Zn$_{5}$Y [No. 191] by rSCAN => cell volume per atom 16 A^3/atom [experiment: volume 17.00 Å³/atom (diffraction)]
GeTe [No. 194] by SevenNet-0 (machine-learned potential) => cell volume per atom 27 A^3/atom [experiment: GeTe (Fm-3m): volume 27.16 Å³/atom (diffraction)]
PrFe$_2$Co$_2$Ge$_2$ [No. 58] by GGA-PBE => cell volume per atom 15 A^3/atom
SnSi$_{2}$ [No. 139] by GGA-PBE => cell volume per atom 20 A^3/atom
rock-salt CdS [Fm-3m] by CHGNet 0.3.0 (machine-learned potential) => cell volume per atom 21 A^3/atom [experiment: CdS (F-43m): volume 24.81 Å³/atom (diffraction)]
Hg$_{2}$CdTe$_{3}$ [No. 156] by GGA-PBE => cell volume per atom 37 A^3/atom
Sn2GeSe3 [P-3m1] by PET-MAD-S 1.6 (machine-learned potential) => cell volume per atom 26 A^3/atom
Ni$_{3}$Pd$_{2}$RuFe$_{2}$ [No. 25] by PET-OMat-S (machine-learned potential) => cell volume per atom 13 A^3/atom
Co$_{2}$NiSi$_{6}$ [No. 164] by r²SCAN => cell volume per atom 13 A^3/atom
MnZn [Pm-3m] by r²SCAN (remark: doubtful) => cell volume per atom 14 A^3/atom [experiment: volume 14.47 Å³/atom (diffraction)]
ordered Zn$_{0.5}$Hg$_{0.5}$S [No. 115] by Stillinger-Weber (force field) => cell volume per atom 22 A^3/atom
Mg2AsBr [R3m], at 8 GPa by PET-OMat-S (machine-learned potential) => cell volume per atom 24 A^3/atom
La$_2$ScTaO$_7$ [No. 65] by MACE-MPA-0 (machine-learned potential) => cell volume per atom 14 A^3/atom
Sc2O3 [R-3c], -3% uniaxial strain along [1-100] by GGA-PBEsol => cell volume per atom 11 A^3/atom [experiment: unstrained Sc2O3 (Ia-3): volume 11.96 Å³/atom (diffraction)]
ordered HfS$_{0.4}$Se$_{1.6}$ [No. 164], +1.5% biaxial strain in the (0001) plane by PBE+D3(BJ) => cell volume per atom 24 A^3/atom
ZrO$_{2}$ [No. 225], at 16 GPa by LAK => cell volume per atom 11 A^3/atom [experiment: ZrO2 (Fm-3m) at ambient pressure: volume 10.99 Å³/atom (diffraction)]
L10 NiCu by MEAM (force field) => cell volume per atom 11 A^3/atom
PbF4 [I4/mmm], at 8 GPa by PBE+D3(BJ) => cell volume per atom 13 A^3/atom [experiment: PbF4 (I4/mmm) at ambient pressure: volume 14.48 Å³/atom (diffraction)]
moncheite (PtTe$_{2}$) by PBE+D3(BJ) => cell volume per atom 24 A^3/atom [experiment: volume 24.43 Å³/atom (diffraction)]
face-centered cubic K by PET-MAD-S 1.6 (machine-learned potential) => cell volume per atom 77 A^3/atom [experiment: K (Im-3m): volume 75.62 Å³/atom (diffraction)]
orthorhombic MgSiN2 [Pna21] by PBE+D3(BJ) => cell volume per atom 11 A^3/atom
Al$_{2}$Ga$_{2}$N$_{3}$As [No. 156] by GGA-PBE => cell volume per atom 14 A^3/atom
SrSiSb [No. 146] by GGA-PBEsol => cell volume per atom 29 A^3/atom
Ag$_{2}$CO$_{3}$ [No. 11] by GGA-PBEsol => cell volume per atom 12 A^3/atom [experiment: volume 12.57 Å³/atom (diffraction)]